Calculated properties

formula, space group, system, functional, remark, largest spin moment on one atom [μB], lab value
Cr1 Mo1 O7 Y2, Imma, -, r²SCAN, -, 2.930, -
aragonite-type neodymium borate, -, at a pressure of 3 GPa, HSEsol, -, 2.897, -
Mn1 Rb2 Se2, Ibam, sheared by +1.8% between the [010] and [100] axes, LDA, -, 4.624, -
iron thiophosphate, C2/m, -, r²SCAN, not the ground state, 3.308, "ordered moment = 4.52 μB (monoclinic layered, single crystal, for Fe, 2 K, single-crystal neutron diffraction)"
Ba1 Eu1 Hf1 O6 Ti1, F-43m, -, GGA-PBE, -, 6.570, -
Co1 Li1 Sn4, I4/mcm, -, GGA-PBE, -, 0.000, -
Mn11HgO16, C2, -, PBE+U, -, 4.570, -
CuCrO4, -, sheet, GGA-PBEsol, doubtful, 0.249, -
C1 Cr4 N7 Ti4, Amm2, -, BLYP, doubtful, 2.315, -
Co1 K1 O2, Cmme, -, GGA-PBEsol, -, 2.526, -
F7 V1 Y1, P21/m, -, r²SCAN, -, 0.970, -
rutile nickelous fluoride, -, -, PBE+U, -, 1.839, "ordered moment = 2 μB (tetragonal, for Ni, 23 K)"
C2 Fe1 Li1 O6, R32, under uniaxial strain of +0.75% in the [0001] direction, PBE+U, -, 4.220, -
Sr3CoGe5O14, P321, -, r²SCAN, -, 2.700, -
S4 Ti1 V1, -, two-dimensional crystal, HSEsol, doubtful, 1.341, -
Cr1 F12 K4 Pt1, R-3m, biaxially strained by +0.5% in the (0001) plane, HSEsol, -, 1.721, -